hexagonal-diamond Ge (P63/mmc) by GFN1-xTB (tight binding) → elastic stiffness c44 27.66 GPa, Poisson's ratio (Voigt–Reuss–Hill average) 0.305, Vickers hardness (empirical model) 4.758 GPa, longitudinal wave speed c_L in a polycrystal 4.761 km/s, transverse wave speed c_T in a polycrystalline solid 2.522 km/s, Debye temperature Θ_D from the average sound velocity 289.6 K; vs measured: Ge (Fd-3m): Poisson's ratio 0.207 (isotropic average of measured elastic constants), Knoop hardness 7.65 GPa; Ge (cubic, Fd-3m): longitudinal speed of sound 5.295 km/s (0 K), transverse speed of sound 3.207 km/s (0 K); Ge (diamond, Fd-3m): Debye temperature 370 K (0 K)
ordered Ge0.5Sn0.5C (R3m) by PET-OMat-S (machine-learned potential) → mean atomic volume 14.8 Å3/atom
NiCoHfSi2 (I-4m2) by DFT-PBE → density of electronic states g(E) within roughly 0.2 eV on either side of the Fermi level 0.535 states/eV per atom, spin polarization near the Fermi level 7.60 %, largest on-site spin moment 0.559 Bohr magnetons
CoFe5Si5 (C2/m) by DFT-PBE → formation energy per atom -0.39 eV per atom
ordered In0.5Ga0.5As (Cm) by SCAN (remark: doubtful: it includes the strain energy of another functional's geometry) → formation energy per atom -0.33 eV per atom
WSnCu2O6 (R-3) by DFT-PBEsol → average electron effective mass 0.90 m₀
Si3Ge2Sn (P3m1), uniaxial strain ∥ [1-100]: +1% by DFT-PBEsol → density of electronic states g(E) within roughly 0.2 eV on either side of the Fermi level 0.077 states/eV per atom
AgCuGeO3 (Pmm2) by vdW-DF (remark: doubtful: it includes the strain energy of another functional's geometry) → formation energy per atom -0.84 eV per atom
MgCdS2 (R-3m), -1.5% biaxial strain in the (0001) plane by TASK → average electron effective mass 0.35 m₀
Mg3BeO4 (P3m1) by MACE-MPA-0+D3(BJ) (machine-learned potential) → elastic stiffness c11 126.4 GPa, elastic stiffness c12 178.1 GPa, elastic stiffness c13 92.75 GPa, elastic stiffness c33 227.4 GPa, elastic stiffness c44 46.80 GPa
ZnSiO3 (C2/m) by DFT (LDA) (remark: doubtful: it includes the strain energy of another functional's geometry) → formation energy per atom -2.40 eV per atom; vs measured: ZnSiO3 (phase not stated): formation enthalpy -1263 kJ/mol (298 K)
LaCrGe3 (P63/mmc), -1.5% biaxial strain in the (10-10) plane by DFT-PBEsol → mean atomic volume 18.0 Å3/atom; vs measured: unstrained LaCrGe3 (P63/mmc): volume 19.20 Å³/atom (295 K, diffraction)
Ta2MgO6 (P42/mnm) by DFT-PBE → mean atomic volume 11.7 Å3/atom; vs measured: volume 11.38 Å³/atom (diffraction)
ordered Sn1.5Ge1.5N4 (Pm), (001) plane strained biaxially by +0.75% by PET-OMAD-S (machine-learned potential) → mean atomic volume 14.3 Å3/atom
W3O8 (Cmmm), +0.75% biaxial strain in the (001) plane by AM05 → density of electronic states g(E) within roughly 0.4 eV on either side of the Fermi level 0.319 states/eV per atom, elastic strain energy 3.051 meV/atom, average of the two in-plane principal stresses (tension taken as positive) 5.305 GPa
Pd3Co3Fe2 (P-4m2) by PET-OMat-S (machine-learned potential) → mean atomic volume 13.0 Å3/atom
Hg2STe (P-4m2), +1.5% uniaxial strain along [001] by DFT-PBEsol → lattice parameter along the a axis 4.368 Å, cell length c 6.277 Å, theoretical density 7.778 g/cc, mean distance to the closest neighbouring atom 2.644 Å, minimum first-shell distance around Hg 2.596 Å, longest center-to-vertex distance in the Hg coordination polyhedron 2.789 Å
Fe6CoPd (Amm2) by DFT-PBEsol → density of electronic states g(E) within roughly 0.2 eV on either side of the Fermi level 0.764 states/eV per atom, spin polarization near the Fermi level -53.75 %, largest on-site spin moment 2.712 Bohr magnetons
PdPtSe4 (P2/m), at the lattice parameters of PtPdTe4 by DFT-PBE → density of electronic states g(E) within roughly 0.2 eV on either side of the Fermi level 0.352 states/eV per atom
ordered Hf0.5Zr0.5SSe (Cm) by GW (G₀W₀@PBE) → calculated electronic band gap 1.15 eV
Na2Hf2O5 (P4/mmm) by RPBE (remark: doubtful: it includes the strain energy of another functional's geometry) → formation energy per atom -2.57 eV per atom
In2GaAlS5O (Cm), -2.4% uniaxial strain along [010] by DFT-r2SCAN (remark: doubtful) → hole effective mass (harmonic mean over directions) 0.655 m₀
In2GeSiO7 (Cm), -2.25% biaxial strain in the (001) plane by DFT-PBEsol → hole effective mass (harmonic mean over directions) 1.868 m₀, elastic strain energy 6.603 meV/atom, average of the two in-plane principal stresses (tension taken as positive) -3.611 GPa
InBN2 (Cm), +2% uniaxial strain along [010] by MACE-MPA-0 (machine-learned potential) → elastic strain energy 5.962 meV/atom, σ (uniaxial, tension positive) 8.002 GPa
Pb2Mo (P6222) by PET-OMat-S (machine-learned potential) → elastic stiffness c44 39.44 GPa, Poisson's ratio (Voigt–Reuss–Hill average) 0.337, longitudinal wave speed c_L in a polycrystal 3.311 km/s, transverse wave speed c_T in a polycrystalline solid 1.643 km/s, Debye temperature Θ_D from the average sound velocity 194.3 K
MnGe4Se2Te3 (I4mm), uniaxial strain ∥ [001]: -1% by SevenNet-l3i5 (machine-learned potential) → mean atomic volume 25.0 Å3/atom
ordered KSn0.5Ge0.5Cl3 (Pm) by PET-OMAD-S (machine-learned potential) → mean atomic volume 29.4 Å3/atom
ordered Ba0.5Ca0.5ZrO3 (P4/mmm), at the lattice parameters of SrCaZr2O6 by DFT (LDA) → calculated minimum vertical band gap 3.467 eV
MoFe2B4 (Immm), -1.5% uniaxial strain along [001] by LDA (VWN) → calculated electronic band gap 0.00 eV
TiZr5N6 (C2/m), uniaxial strain ∥ [001]: +1.5% by DFT (LDA) → density of electronic states g(E) within roughly 0.4 eV on either side of the Fermi level 0.348 states/eV per atom, elastic strain energy 2.915 meV/atom, σ (uniaxial, tension positive) 5.584 GPa
AlGaIn4N6 (Cm), uniaxial strain ∥ [001]: -1% by DFT-PBEsol → elastic strain energy 0.735 meV/atom, σ (uniaxial, tension positive) -1.651 GPa
InGaAlAs3 (Pmm2) by DFT-PBEsol → average electron effective mass 0.04 m₀